Formula; Symmetry; Case; experimental value; Method; Theoretical E_g (direct) [eV]
3R-gallium selenide; -; -; band gap = 2.1 eV (Photoluminescence); LDA; 0.740
pyrochlore lanthanum dititanate; Fd-3m; +3% biaxial strain in the (110) plane, other dimensions held; unstrained La2Ti2O7 (P21): optical gap = 4.0 eV; LDA; 2.634